Computed values

[r²SCAN+D3(BJ)-ATM] TiAu2 in I4/mmm: E_f = -0.48 eV atom⁻¹
[LDA] MgSc3Ru2 in P4/mmm, no. 123 (remark: doubtful: it includes the strain energy of another functional's geometry): E_f = -0.44 eV atom⁻¹
[PBEsol] ScPdAuZn (110) in F-43m, no. 216, 11.3 Å film: WF = 4.07 eV
[PET-OMat-S (machine-learned potential)] Hf5MoN6 in P-62m, no. 189: stiffness matrix element C44 = 118.6 GPa, VRH Poisson's ratio = 0.265, longitudinal wave velocity of the polycrystalline aggregate = 5.908 km s⁻¹, aggregate shear-wave velocity V_S = 3.339 km s⁻¹, θ_D from the mean sound velocity = 491.6 K
[r2SCAN] Sr2CuGa in R3m, no. 160, Na atom occupying a Sr lattice site (site 1 of 2), 1 in 14: unit-cell parameter a = 4.380 Å, c-axis lattice parameter = 23.95 Å, average nearest-neighbor distance at the 6-coordinate dopant site = 3.169 Å, relative change in mean atomic volume = -1.297 %
[GAM] SrPd2Al (10-10) in P63/mmc, no. 194, 11.3 Å film: WF = 3.36 eV
[PBEsol] LuNi, thin film exposing the (010) face, about 8 Å thick, with Sc for the outermost Lu: density of states within about 0.2 eV of the Fermi energy = 0.812 states/eV per atom
[r2SCAN] Al3AsSb2 (100) in I-4m2, no. 119, 6.4 Å film: E_surf = 0.73 J/m²
[r²SCAN+SOC] MgPtPdAg in Pmmm: density of states within about 0.4 eV of the Fermi energy = 0.382 states/eV per atom
[HSE06] Sc3Ru2Au (110) in P4/mmm, no. 123, 9.2 Å film: density of states within about 0.2 eV of the Fermi energy = 0.495 states/eV per atom
[HSE06] KIrS2 in R-3m, no. 166, neutral Ir monovacancy, 28-atom cell: computed largest E_g near the Fermi energy = 1.347 eV, computed gap between the highest occupied and lowest unoccupied levels = 0.280 eV, M_tot per cell = 3 Bohr magnetons, largest local magnetic moment (spin contribution) = 0.226 Bohr magnetons
[vdW-DF2] Ca3MoO6 in R-3, V substituting for Mo (site 2 of 2), 1 in 4 (remark: doubtful: it includes the strain energy of another functional's geometry): substitution energy E_sub = 1.06 eV
[HSE06+D3] Sb4STe5 in Cm, no. 8, 2D slab, 3 layers (remark: doubtful): VBM depth below vacuum = 4.45 eV
[LDA] W3MoS8 in Pm, no. 6: computed smallest direct gap = 1.315 eV; vs measured: Mo0.25W0.75S2 (alloy, P63/mmc): optical gap 1.9 eV (1 layer, reflectance contrast at room temperature)
[PET-OMat-S (machine-learned potential)] PtNi2Ga in I-4m2, no. 119, neutral Pt-on-Ni antisite (site 2 of 2), 32-atom cell, from the pure elements: ΔE_f = 0.25 eV
[LDA] NiCo2Te4 in I41/amd, neutral Co vacancy, 28-atom cell, from the pure elements (remark: doubtful: it includes the strain energy of another functional's geometry): ΔE_f = 1.53 eV